Calculated properties

hexagonal Al$_4$Ag$_5$ (P6$_3$/mcm, no. 193) by PBEsol -> density of states within about 0.4 eV of the Fermi level 0.300 states/eV per atom, energy relative to the P-1 structure 65.48 meV/atom
monoclinic Hg$_2$CdS$_2$Se (C2, no. 5) by rev-vdW-DF2 -> hole mass (harmonic mean over directions) 0.733 m_e
orthorhombic ordered GaP$_{0.25}$As$_{0.75}$ (Amm2, no. 38) by PBEsol -> volume 22.0 Å³/atom
monoclinic IrCo$_2$Mn$_3$Si$_6$ (C2/m, no. 12) by r2SCAN-L -> volume 11.1 Å³/atom
monoclinic SnSeO$_5$ (C2/c, no. 15), pressurized to 6 GPa by HSE06 -> theoretical band gap 3.89 eV
trigonal Ti$_4$Mg$_2$CN (P$\bar{3}$m1, no. 164), uniaxially strained by -3% along [0001], zero transverse strain by HSE06 -> theoretical band gap 0.00 eV
rhombohedral Pd$_2$Se$_3$ (R$\bar{3}$m, no. 166) by r2SCAN+rVV10 -> bulk modulus 81 GPa
CaNiCoC2 (I-4m2) by r2SCAN -> bulk modulus 140 GPa
TeSe3O (P1), -1.5% biaxial strain in the (001) plane by TASK -> mean electron effective mass 0.64 m_e
trigonal MoW$_4$TaC$_6$ (P3m1, no. 156) by r2SCAN-L -> density of states within about 0.4 eV of the Fermi level 0.449 states/eV per atom
orthorhombic SnTi$_3$ (Cmcm, no. 63) by r2SCAN -> lattice constant a 5.733 Å, lattice constant b 10.49 Å, lattice constant c 4.736 Å, density 6.116 g/cm³, mean distance to the nearest neighbour 2.819 Å, shortest distance from Sn to its first shell of neighbours 2.866 Å; vs measured: a = 5.87, b = 10.37, c = 4.76 Å (93 K, powder X-ray diffraction, on the paper's own axes); SnTi3 (P63/mmc): density = 6 g/cm³
In3GaAl3P7 (R3m), +2% biaxial strain in the (0001) plane, other dimensions held by PBEsol -> theoretical band gap 0.89 eV